Simulation summary

formula  symmetry  system  theory  remark  result  observed
Sr₂AgP  No. 166  -  mBJ  -  calculated Eg^dir 1.278 eV  -
TaRh₂Al₃  No. 99  -  DFT-PBEsol  -  elastic modulus C44 127.5 GPa; ħω_p (directional average) 2.797 eV; unscreened plasma energy in the basal plane 2.719 eV; Drude plasma frequency for light polarized along c 2.949 eV; ρ0λ averaged over transport directions 21.89 10⁻¹⁶ Ω m²; ab-plane ρ × λ 23.66 10⁻¹⁶ Ω m²  -
GeSSe  No. 9  -  DFT (r2SCAN)  -  V/N 26.3 Å³ per atom  -
HgGaBr₄  No. 2  -  optB88-vdW  -  lowest ω_opt(Γ) (< 0 if imaginary) 16.36 1/cm  -
silicon-III  -  -0.5% biaxial strain in the (111) plane  vdW-DF2  -  ΔE vs. the undeformed cell 0.530 meV/atom; average in-plane stress (tensile positive) -0.861 GPa  -
In₄BN₂Sb₃  No. 160  -  hybrid DFT (HSE06)  -  enthalpy of formation 0.18 eV per atom  -
hcp Al  P63/mmc  -0.8% uniaxial strain along [0001]  DFT (LDA)  -  lowest ω_opt(Γ) (< 0 if imaginary) 150.3 1/cm  -
CaPtAgGe₂  No. 22  on the lattice of SrPtAgGe2  DFT (r2SCAN)  -  lowest ω_opt(Γ) (< 0 if imaginary) 27.57 1/cm  -
AgCd₂InS₄  No. 121  -4.5% biaxial strain in the (001) plane  PET-OMat-S (machine-learned potential)  -  V/N 24.9 Å³ per atom  -
Al₂BiSbTe₄  No. 10  -  DFT (r2SCAN)  -  average DOS within approximately ±0.2 eV of the Fermi level 0.439 states/eV per atom  -
SnSTe  No. 24  -3% uniaxial strain along [100]  PBEsol+D3  doubtful: it relaxed to a cell whose proportions differ from the given one's by over 8%  calculated Eg^dir 0.248 eV  -
AuCuF6  R-3  -  r²SCAN+SOC  -  enthalpy of formation -1.36 eV per atom  -
Mo₆GeSi₂  No. 189  -  TM  -  average DOS within approximately ±0.2 eV of the Fermi level 0.569 states/eV per atom  -
Ba₂HgSOBr₂  No. 8  -  DFT-PBEsol  -  incompressibility 26 GPa  -
distrontium cuprate  No. 71  -1% uniaxial strain along [001]  DFT (r2SCAN)  -  unit-cell edge length a 3.519 Å; b-axis lattice constant 3.943 Å; lattice constant c 12.46 Å; volumetric mass density 5.509 g/cc; average nearest-neighbor distance 2.116 Å; min. Cu–1NN distance 1.924 Å  Sr2CuO3 (Immm): a = 3.503, b = 3.916, c = 12.716 Å (diffraction, on the paper's own axes)
ZrMoS₃Te  No. 156  at 4 GPa  DFT (LDA)  doubtful  V/N 18.6 Å³ per atom  -
Hf₂NbC₃  No. 164  -  AM05  -  average DOS within approximately ±0.2 eV of the Fermi level 0.269 states/eV per atom  -
strontium pyroantimonate weberite  -  -1.6% biaxial strain in the (001) plane  RS-DDH  -  calculated Eg^dir 4.899 eV  -
Sn₃GeS₂Se₆  No. 6  -  r²SCAN+D3(BJ)  -  V/N 24.6 Å³ per atom  -
Ta5NbC6  P-62m  -  DFT-PBEsol  doubtful: the cell and its end members may not have kept one structure  alloy formation enthalpy from the P6̄2m parent compounds TaC and NbC -13.56 meV/atom  -
Ba6PtAg  Amm2  -  PET-OMat-S (machine-learned potential)  -  V/N 47.6 Å³ per atom  -
CrAl₂ScN  No. 123  on the lattice of CrFe2ScN  DFT (r2SCAN)  -  calculated E_gap 0.00 eV  -
HfTaNbIr  F-43m  -  rSCAN  -  enthalpy of formation -0.50 eV per atom  -
Hg₅SSeTe₃  No. 160  -  SevenNet-l3i5 (machine-learned potential)  -  incompressibility 36 GPa  -